DFT results

Q: What does PBEsol, with the gap widened to HSE06's give for ilmenite KSbO3?
A: The high-frequency dielectric constant with the band gap corrected to the HSE06 value is 2.9 and the static permittivity ε_s (HSE06-corrected band gap) is 7.2.

Q: What does phonons at Γ and the response to a field (r2SCAN+rVV10) give for ZnSc2Se4 (space group Fd-3m)?
A: The zero-frequency dielectric constant ε(0) given to AMSET is 16.2 and the effective polar optical phonon energy is 33 meV.

Q: What does Boltzmann transport with scattering in proportion to the density of states (r2SCAN's bands fitted to HSE06's, with spin-orbit coupling) give for hexagonal Li2O2 (space group P6_3/mmc, no. 194)?
A: The thermopower at 600 K for electron doping of 10²¹ cm⁻³ in the DOS scattering model is -47 μV/K and the S (p-type, 10²¹ cm⁻³, 600 K, 1/τ ∝ DOS) is 223 μV/K.

Q: What does r²SCAN give for Al3AsSe3 (space group Cm, no. 8) (temperature: 300, grain: 1)?
A: The LTC in the direction of easiest heat flow at 300 K from the phonon Boltzmann equation at the r2SCAN level is 17.04 W m-1 K-1, the lattice contribution to the thermal conductivity at 300 K (directional average, single isotope per element, r2SCAN + BTE) is 12.02 W m-1 K-1, the r2SCAN BTE 4ph share of heat-carrying phonon scattering at T = 300 K is 13.1 %, the phonon mean free path at 50% cumulative lattice thermal conductivity at 300 K (BTE, r2SCAN) is 73.0 nm, the aa component of the lattice thermal conductivity tensor at 300 K (BTE with r2SCAN force constants) is 9.22 W m-1 K-1 and the BTE-calculated b-direction phonon thermal conductivity κ_ph at 300 K in r2SCAN is 17.04 W m-1 K-1.

Task: estimate the r²SCAN result for Pd2LaTe2 (space group Pnma, no. 62).
Answer: formation energy per atom -1.1 eV per atom

Task: estimate the r²SCAN result for ThCr2Si2-type Co2LaP2 (remark: the magnetic order is undecided).
Answer: site magnetic moment (max.) 0.70 μ_B, saturation magnetic polarisation J_s 0.20 T, absolute DOS spin polarization at E_F 21 % and min(E_non-FM) − E_FM -1 meV per magnetic atom
When Co2LaP2 (I4/mmm) is measured, the ordered moment is 0.4 μB (tetragonal, for Co) and the net moment is 0.184 μB/atom (at 2 K, from Arrott plots of the magnetisation, on a single crystal).

Task: estimate the r²SCAN result for the (114) surface of Cu5Zn2Ge (space group I4/mmm).
Answer: surface energy γ 1.1 J/m^2

Q: What does r²SCAN give for Rh2Mg4Ce (space group P4_2/mnm, no. 136)?
A: The shear modulus μ is 29 GPa and the E is 74 GPa.

Q: What does r²SCAN give for C15 Ni2Ca?
A: The fraction of the positive contribution to thermal expansion canceled by modes with negative Grüneisen parameters at 300 K (r2SCAN) is 0.00 % and the orientationally averaged coefficient of linear thermal expansion α_L at 300 K from fully quasiharmonic r²SCAN calculations is 15.9 ppm/°C.

Q: What does r2SCAN+rVV10 give for Ga2CaTe4(010) surface (space group Cccm, no. 66)?
A: The surface energy γ is 0.4 J/m^2.

Task: estimate the r²SCAN result for AuBiO2 (space group P2_1/m, no. 11).
Answer: shear modulus μ 21 GPa and E 57 GPa

Task: estimate the r2SCAN+U result for VP2O7 (space group C2/c, no. 15).
Answer: formation energy per atom -2.4 eV per atom

Task: estimate the r²SCAN result for Pd3SrAs2 (space group C2/m, no. 12).
Answer: formation energy per atom -0.8 eV per atom

Task: estimate the Meep, on r2SCAN result for NiAs-type BiNi.
Answer: WGP extinction ratio at 248 nm 22.4 dB and TM transmittance of the wire-grid polarizer at 248 nm 48 %

Task: estimate the r2SCAN, Reuss's bound at 300 K result for Ni2Hf3Si3 (space group Cmcm, no. 63).
Answer: r2SCAN Reuss-averaged bulk modulus at 300 K 173.1 GPa

Q: What does full matrix elements in PBEsol, on HSE06's bands give for Al3InP4 (space group P-43m, no. 215) (carriers: holes)?
A: The full-matrix-element hole mobility is 92 cm²/(V s).

Q: What does r²SCAN give for Co3Mn4 (space group I4/mmm, no. 139)?
A: The compression modulus is 162 GPa.

Q: What does r2SCAN, for the best-conducting or the mean polarisation give for Sn2NiSr (space group Cmcm, no. 63) (remark: above a zero of ε1 at 1.91 eV that is too damped to count)?
A: The lowest plasmon resonance energy (max-conductivity or avg. polarization) is 12.47 eV.

Q: What does r2SCAN+rVV10 give for SrLiSb (space group Pnma, no. 62)?
A: The aa component of the lattice thermal conductivity tensor at 300 K (BTE with r2SCAN force constants) is 3.35 W m-1 K-1, the BTE-calculated b-direction phonon thermal conductivity κ_ph at 300 K in r2SCAN is 4.33 W m-1 K-1, the phonon thermal conductivity along the c axis at 300 K from r2SCAN Boltzmann transport calculations is 2.70 W m-1 K-1, the phonon mean free path at 50% cumulative lattice thermal conductivity at 300 K (BTE, r2SCAN) is 25.6 nm, the lattice contribution to the thermal conductivity at 300 K (directional average, single isotope per element, r2SCAN + BTE) is 3.50 W m-1 K-1 and the r2SCAN BTE 4ph share of heat-carrying phonon scattering at T = 300 K is 20.3 %.

Task: estimate the r2SCAN+rVV10 result for calcite-type InBO3.
Answer: theoretical Kane energy E_P of the lowest direct interband transition 2.42 eV

Task: estimate the the Boltzmann equation for a metal (r2SCAN, scaled by Ziman's formula, with PBEsol's spin-orbit correction) result for Y2SnTe (space group R-3m).
Answer: phonon contribution to the resistivity at 77 K from Ziman's formula with the r2SCAN functional and any spin-orbit coupling (SOC) correction 6.01 μΩ-cm

Q: What does strained cells' stresses (r2SCAN) give for Mg2SnGeN4 (space group Pc) (temperature: 900, bands: hse06, carriers: electrons, doping: 19)?
A: The longitudinal elastic modulus (AMSET input) is 250 GPa.

Task: estimate the r²SCAN result for Sc2OSe2 (space group C2/m, no. 12).
Answer: LTC in the direction of easiest heat flow at 300 K from the phonon Boltzmann equation at the r2SCAN level 10.72 W m-1 K-1

Q: What does Boltzmann equation in the hybrid HSE06 give for Ga2V3O8 (space group C2/c) (remark: without scattering by spins)?
A: The ratio of the largest to the smallest principal lattice thermal conductivity at 300 K calculated with the HSE06 hybrid functional is 1.6, the smallest eigenvalue of the HSE06 κ_l tensor at 300 K is 14.57 W m-1 K-1 and the average κ_L at 300 K (HSE06, BTE) is 19.80 W m-1 K-1.

Task: estimate the G0W0@r2SCAN result for Bi3SrBa4O12 (space group Im-3m, no. 229).
Answer: quasiparticle band narrowing at the Fermi energy (G₀W₀ on top of r²SCAN) -15 %, width of the occupied bands in r²SCAN-based single-shot GW 1.23 eV and Fermi-level renormalisation factor Z from single-shot GW on r²SCAN 0.619

Task: estimate the r²SCAN result for the (0001) surface of LiNbO2 (space group P63/mmc).
Answer: VBM depth below vacuum 1.3 eV

Q: What does r²SCAN give for Ta3SiN2 (space group P6_3/mmc, no. 194)?
A: The shear modulus μ is 63 GPa and the E is 176 GPa.

Q: What does r2SCAN+U give for InMnLaO5(121) surface (space group Pbam, no. 55)?
A: The surface energy γ is 1.2 J/m^2.

Task: estimate the r²SCAN result for TaNbO2N2 (space group P21).
Answer: net spin moment 0.0 Bohr magnetons per atom

Q: What does HSE06, on the structure from r2SCAN, of the electrons alone, at long wavelengths give for GaLaBaO4 (space group P2_12_12_1, no. 19)?
A: The birefringence at the HSE06 level is 0.021 and the index of refraction calculated with HSE06 is 1.960.

Task: estimate the r²SCAN result for Tl6Si2O7(21-30) surface (space group P-3, no. 147).
Answer: surface energy γ 0.2 J/m^2

Task: estimate the r2SCAN, harmonic result for HfSr2O4 (space group P4_2/ncm, no. 138).
Answer: maximum phonon frequency (r2SCAN) 822 1/cm, lowest phonon frequency at cell-doubling wave vectors from r2SCAN (negative values denote imaginary modes) 35 1/cm, band-edge frequency ratio f_upper/f_lower of the first phononic bandgap calculated with r2SCAN (1 if no gap exists) 1.11 and volumetric heat capacity at 298 K in the harmonic approximation (r2SCAN) 2.285 MJ/(m³·K)